Calculated properties

Task: estimate the DFT-PBEsol result for BaPbW2O8 (I-4).
Answer: density ρ 7.446 g/cm^3, mean nearest-neighbour distance 1.939 Å, cell parameter a 5.545 Å, cell parameter along the c axis 12.19 Å, mean nearest-neighbour (NN) distance of lead for a coordination number of 8 2.643 Å and mean nearest-neighbour (NN) distance of barium for a coordination number of 8 2.695 Å

Q: What does DFT-PBEsol give for C54 TiSi2 (Fddd) (-1.5% uniaxial strain along [010])?
A: The longest Ti bond length in the first coordination shell is 2.725 Å and the average strain perpendicular to the loading direction is 0.098 %.

Q: What does SCAN give for CsHgBr3 (Pm-3m) (lattice fixed to that of CsCdBr3)?
A: The calculated E_gap is 0.00 eV.
When unstrained CsHgBr3 (trigonal noncentrosymmetric, P32) is measured, the band gap is 3.0 eV (powder, UV-vis diffuse reflectance).

Task: estimate the GFN1-xTB (tight binding) result for GaAl2P2As (I-4m2).
Answer: softest optical mode frequency at q = 0 (negative if unstable) 77.60 1/cm

Task: estimate the PBEsol on HSE06 bands+SOC result for ZnO (F-43m).
Answer: isotropically averaged electron mobility μe at room temperature 313.9 cm²/Vs
Experimentally, ZnO (wurtzite, P63mc) has an electron mobility of 200 cm²/(V s) (bulk).

Q: What does PET-OMAD-S (machine-learned potential) give for breithauptite (NiSb) (P6_3/mmc)?
A: The atomic volume is 16.9 Å^3/atom.
When NiSb (P63/mmc) is measured, the volume is 17.28 Å³/atom (diffraction).

Task: estimate the DFT-PBEsol result for wurtzite MgO (P6_3mc).
Answer: ΘD (elastic) 559.0 K
In experiments on MgO (periclase, Fm-3m), the Debye temperature is 946 K (single crystal).

Q: What does DFT-PBEsol give for CoRu3Al4 (Im-3m)?
A: The polycrystalline longitudinal sound velocity is 6.896 km s⁻¹, the shear sound speed (polycrystalline) is 3.848 km s⁻¹ and the ΘD (elastic) is 545.6 K.

Q: What does DFT (r2SCAN) give for TiC (Fm-3m) (lattice fixed to that of ZrC)?
A: The bulk modulus B is 75 GPa.
In the lab, unstrained TiC (NaCl structure, Fm-3m) shows a bulk modulus of 242 GPa (from elastic constants).

Task: estimate the DFT (r2SCAN) result for InTe (Fm-3m) (at 2 GPa).
Answer: calculated E_gap 0.00 eV
Experimentally, InTe (tetragonal TlSe-type, I4/mcm) at ambient pressure has a band gap of 0.4 eV (77 K, scanning tunnelling spectroscopy).

Q: What does DFT-PBEsol give for Ti3AlB (Pm-3m) (lattice fixed to that of Ti3AlC)?
A: The mean nearest-neighbour distance is 2.242 Å and the average B-site bond length (6 nearest neighbors) is 2.070 Å.

Q: What does SCAN give for Cu2O (Pn-3m) (-1.5% biaxial strain in the (001) plane)?
A: The electron effective mass m* is 0.93 m0.
Experimentally, unstrained Cu2O (Pn-3m) has an electron mass of 0.99 m_e.